DFT results

Calculations on the (11-20) surface of Pt3NiAl6 (P3m1) (8.3 Å film) with GGA-PBE yield a work function of 4.68 eV.
Calculations on the CrB-type strontium monosilicide (001) surface (film thickness 8.1 Å) with GGA-PBEsol yield a work function of 2.46 eV.
With r²SCAN, we obtain for the (11-20) surface of TaMoCN (P-6m2) (7.3 Å film) a work function of 3.93 eV.
Calculations on the YHg (110) surface (Pm-3m, #221) (film thickness 13.0 Å) with GGA-PBEsol yield a work function of 3.65 eV.
With GGA-PBEsol, we obtain for a neutral S vacancy in a sheet of HfSTe (36-atom cell) (remark: doubtful) a work function of 4.49 eV.
In the lab, Sb2STe2 (R-3m) shows a work function of 5 eV (single crystal, (0001) face, two-photon photoemission). With PBE+D3(BJ), we obtain for an atomically thin sheet of Sb2STe2 (R3m, #160) (thickness of 3 layers) (remark: doubtful) a work function of 5.67 eV.
Calculations on the Pt2GeSi (100) surface (Pmma, #51) (film thickness 7.4 Å) with optB88-vdW (remark: doubtful) yield a work function of 5.15 eV.
As measured, NbSi2 (P6222) has a work function of 4.34 eV. With GGA-PBE, we obtain for the hexagonal niobium disilicide (0001) surface (film thickness 10.9 Å) a work function of 4.15 eV.